{"compound": "ordered Cd0.125Zn0.875S", "space_group": "No. 156", "method": "DFT (PBEsol)", "calculated band gap E_g [eV]": 1.42}
{"compound": "Fe4Co3Ni", "space_group": "I4/mmm", "system": "+2.4% biaxial strain in the (100) plane", "method": "rVV10", "net magnetization [μ_B/atom]": 2.11}
{"compound": "titanium aluminide", "space_group": "No. 65", "method": "DFT (PBEsol)", "remark": "doubtful: it relaxed to a cell whose proportions differ from the given one's by over 8%", "lowest ω_opt(Γ) (< 0 if imaginary) [cm-1]": 271.9}
{"compound": "A15 Nb3Pt", "system": "+1% uniaxial deformation along [110]", "method": "DFT (PBEsol)", "D(E) averaged from about 0.2 eV below to about 0.2 eV above E_F [states/eV per atom]": 1.211, "energy difference ΔE with respect to the unstrained lattice [meV atom⁻¹]": 1.003, "tension-positive uniaxial stress [GPa]": 2.080}
{"compound": "Ta2W3C2N3", "space_group": "No. 156", "method": "DFT (PBE)", "remark": "doubtful: it includes the strain energy of another functional's geometry", "E_form [eV atom⁻¹]": -0.57}
{"compound": "rubidium aluminate", "space_group": "No. 227", "system": "-0.8% (111) biaxial strain", "method": "DFT (PBEsol)", "volume per atom [Å³ per atom]": 16.3, "measured": "unstrained RbAlO2 (Fd-3m): volume 15.47 Å³/atom (diffraction)"}
{"compound": "GaInN2", "space_group": "P4/mmm", "system": "on the lattice of GaScN2", "method": "DFT (PBE)", "⟨d_NN⟩ [Å]": 2.203, "mean distance between the indium site and the 6 closest atoms [Å]": 2.209}
{"compound": "YSc2InN4", "space_group": "Cm", "system": "+1% uniaxial strain along [100]", "method": "PET-OMAD-S (machine-learned potential)", "energy difference ΔE with respect to the unstrained lattice [meV atom⁻¹]": 1.121, "tension-positive uniaxial stress [GPa]": 2.914}
{"compound": "ordered ZnS0.5Se0.5", "space_group": "No. 156", "system": "-4.5% biaxial strain in (0001), no Poisson relaxation", "method": "DFT (PBEsol)", "hole effective mass (harmonic mean over directions) [m0]": 0.363, "energy difference ΔE with respect to the unstrained lattice [meV atom⁻¹]": 50.43, "direction-averaged in-plane stress σ_ip (positive for tension) [GPa]": -9.238}
{"compound": "Mg2PCl", "space_group": "No. 160", "system": "+2.4% biaxial strain in (0001), no Poisson relaxation", "method": "MACE-MPA-0 (machine-learned potential)", "energy difference ΔE with respect to the unstrained lattice [meV atom⁻¹]": 9.125, "direction-averaged in-plane stress σ_ip (positive for tension) [GPa]": 2.301}
{"compound": "ordered In0.2Al0.8P", "space_group": "No. 160", "system": "-3% uniaxial deformation along [0001]", "method": "DFT (PBEsol)", "volume per atom [Å³ per atom]": 21.3}
{"compound": "Zn5HgS6", "space_group": "No. 156", "method": "DFT (LDA)", "remark": "without LO-TO splitting", "highest-frequency Γ mode without LO–TO splitting [cm-1]": 354}
{"compound": "ordered Ta0.25Nb0.75N", "space_group": "No. 187", "method": "SCAN", "remark": "doubtful: it includes the strain energy of another functional's geometry", "E_form [eV atom⁻¹]": -1.35}
{"compound": "TiMo", "space_group": "No. 65", "method": "EAM (force field)", "remark": "doubtful: it relaxed to a cell whose proportions differ from the given one's by over 8%", "ΔE relative to Pmm2 [meV atom⁻¹]": -4.40}
{"compound": "In3AlP2As2", "space_group": "No. 6", "method": "DFT (PBE)", "volume per atom [Å³ per atom]": 26.6}
{"compound": "Sr2IrO2S2", "space_group": "No. 139", "method": "DFT (r2SCAN)", "net magnetization [μ_B/atom]": 0.14}